{"formula": "TaW2MoS8", "sg": "Pmm2", "case": "+6.75% [100]/[001] shear strain", "xc": "GFN1-xTB (tight binding)", "theoretical VBM–CBM gap [eV]": 0.0}
{"formula": "vacancy-ordered double perovskite Cs2PtCl6", "sg": "Fm-3m", "case": "+0.75% biaxial strain in the (001) plane", "xc": "GLLB-SC", "remark": "doubtful", "electron effective mass m* [m₀]": 1.03}
{"formula": "Nb2NAsO", "sg": "P2/m", "case": "at p = 6 GPa", "xc": "DFT-PBEsol", "volume [Å3/atom]": 17}
{"formula": "Co2PtNi", "sg": "Pmmm", "xc": "EAM (force field)", "compression modulus [GPa]": 191}
{"formula": "Mg4SSe2Te", "sg": "P3m1", "xc": "HSE03", "theoretical VBM–CBM gap [eV]": 2.3}
{"formula": "PdIr3GeSi", "sg": "Pmma", "case": "at p = 3 GPa", "xc": "DFT-PBE", "maximum distance from Ge to its first-shell neighbors [Å]": 2.803, "volumetric strain [%]": -1.315}
{"formula": "TiSiC2", "sg": "P6_3mc", "xc": "GW (G₀W₀@PBEsol)", "theoretical min. direct gap [eV]": 1.751}
{"formula": "GaN", "sg": "P6_3/mmc", "xc": "rVV10", "remark": "without LO-TO splitting", "highest phonon wavenumber at q = 0 (without LO–TO splitting) [cm^-1]": 699, "measured": "GaN (F-43m): highest zone-centre phonon 552 cm⁻¹"}
{"formula": "YScSi2O7", "sg": "C2", "xc": "WC", "electron effective mass m* [m₀]": 1.84}
{"formula": "Li2PdI6", "sg": "I4/mmm", "xc": "DFT-r2SCAN", "volume [Å3/atom]": 36}
{"formula": "WMoS2Se2", "sg": "P3m1", "case": "uniaxial [11-20] strain of -1%", "xc": "PBE+D3(BJ)", "unit-cell parameter a [Å]": 3.211, "lattice parameter c [Å]": 24.89, "density [g/cm3]": 7.546, "avg. NN distance rNN [Å]": 2.454, "minimum distance from Mo to its nearest neighbors [Å]": 2.400, "maximum distance from Mo to its first-shell neighbors [Å]": 2.526}
{"formula": "RbLiTi4O8", "sg": "F-43m", "xc": "RPBE", "electronic density of states near the Fermi level (within about 0.4 eV) [states/eV per atom]": 0.374, "spin polarization around the Fermi energy [%]": 27.79, "maximum site-projected spin moment [μ_B]": 0.268}
{"formula": "Ga2AlBAs4", "sg": "Pm", "case": "+0.75% uniaxial strain along [100]", "xc": "GFN1-xTB (tight binding)", "strain energy per atom [meV atom⁻¹]": 0.289, "uniaxial stress (tension positive) [GPa]": 0.602}
{"formula": "ScAl3O6", "sg": "Pm", "xc": "MACE-MPA-0 (machine-learned potential)", "ΔEf [eV atom⁻¹]": -3.1}
{"formula": "CdI2", "case": "nanosheet", "xc": "DFT-HSE06", "ionisation energy [eV]": 7.1}
{"formula": "RbO4Cl", "sg": "F-43m", "case": "cell parameters taken from CsO4Cl", "xc": "DFT-PBE", "avg. NN distance rNN [Å]": 1.792, "average distance from the Rb site to its 12 nearest neighbors [Å]": 3.414}
{"formula": "Sn5O6", "sg": "P2_1/c", "xc": "rev-vdW-DF2", "mh* (harmonic average over directions) [m₀]": 0.833}
{"formula": "Ba2TiSnO6", "sg": "P4/mmm", "case": "uniaxial [001] strain of +3%", "xc": "PET-MAD-S 1.6 (machine-learned potential)", "strain energy per atom [meV atom⁻¹]": 8.629, "uniaxial stress (tension positive) [GPa]": 6.538}
{"formula": "TiPtSe4", "sg": "P2/m", "case": "at 8 GPa", "xc": "r2SCAN+D3(BJ)", "maximum distance from Pt to its first-shell neighbors [Å]": 2.524, "volumetric strain [%]": -13.04}
{"formula": "Cu2HgSiSe4", "sg": "I-4", "xc": "DFT-PBEsol", "ΔEf [eV atom⁻¹]": -0.3}
{"formula": "wurtzite ZnS", "sg": "P63mc", "xc": "PBEsol+D3(BJ)", "theoretical VBM–CBM gap [eV]": 1.9, "measured": "band gap 3.91 eV (2H, 2 K, gap at Gamma)"}
{"formula": "rutile (TiO2)", "xc": "DFT-PBE", "theoretical VBM–CBM gap [eV]": 1.9, "measured": "band gap 3.1 eV (rutile)"}
{"formula": "Pb2NbTiO6", "sg": "P4/mmm", "case": "uniaxial [110] strain of +2%", "xc": "MACE-MPA-0 (machine-learned potential)", "strain energy per atom [meV atom⁻¹]": 2.757, "uniaxial stress (tension positive) [GPa]": 3.354}
{"formula": "hcp Co", "sg": "P63/mmc", "case": "+2% uniaxial strain along [0001]", "xc": "EAM (force field)", "volume [Å3/atom]": 11, "measured": "unstrained Co (P63/mmc): volume 11.07 Å³/atom (diffraction)"}
{"formula": "Hf3Nb2N5", "sg": "R-3m", "case": "uniaxial [1-100] strain of +0.5%", "xc": "DFT-PBEsol", "volume [Å3/atom]": 11}
{"formula": "Ge2BiSbTe5", "sg": "R3m", "xc": "MACE-MPA-0 (machine-learned potential)", "remark": "doubtful: it includes the strain energy of another functional's geometry", "ΔEf [eV atom⁻¹]": -0.2}
{"formula": "Na2TaNbO6", "sg": "Fm-3m", "xc": "DFT-PBEsol", "remark": "without LO-TO splitting", "highest phonon wavenumber at q = 0 (without LO–TO splitting) [cm^-1]": 954}
{"formula": "Na2Li2OS", "sg": "R3m", "xc": "DFT-PBEsol", "density [g/cm3]": 1.953, "avg. NN distance rNN [Å]": 2.274, "unit-cell parameter a [Å]": 4.102, "lattice parameter c [Å]": 18.88, "average distance from the S site to its 8 nearest neighbors [Å]": 2.579}
{"formula": "Ni3GaC", "sg": "Pm-3m", "xc": "PW91", "electronic density of states near the Fermi level (within about 0.2 eV) [states/eV per atom]": 0.448}
{"formula": "MnFe3PdNi3", "sg": "P4mm", "case": "uniaxial [110] strain of +1%", "xc": "optB88-vdW", "magnetic moment per atom [μB/atom]": 1.8}
{"formula": "Si3C2Ge", "sg": "Pmm2", "case": "-0.8% biaxial strain in the (010) plane", "xc": "PBE+D3(BJ)", "theoretical VBM–CBM gap [eV]": 0.0}
{"formula": "ordered Sn1.5Ge0.5C", "sg": "Imm2", "xc": "PBE+D3", "electronic density of states near the Fermi level (within about 0.2 eV) [states/eV per atom]": 0.081, "VRH shear modulus G [GPa]": 55.03, "Young's modulus E in the Hill approximation [GPa]": 134.8}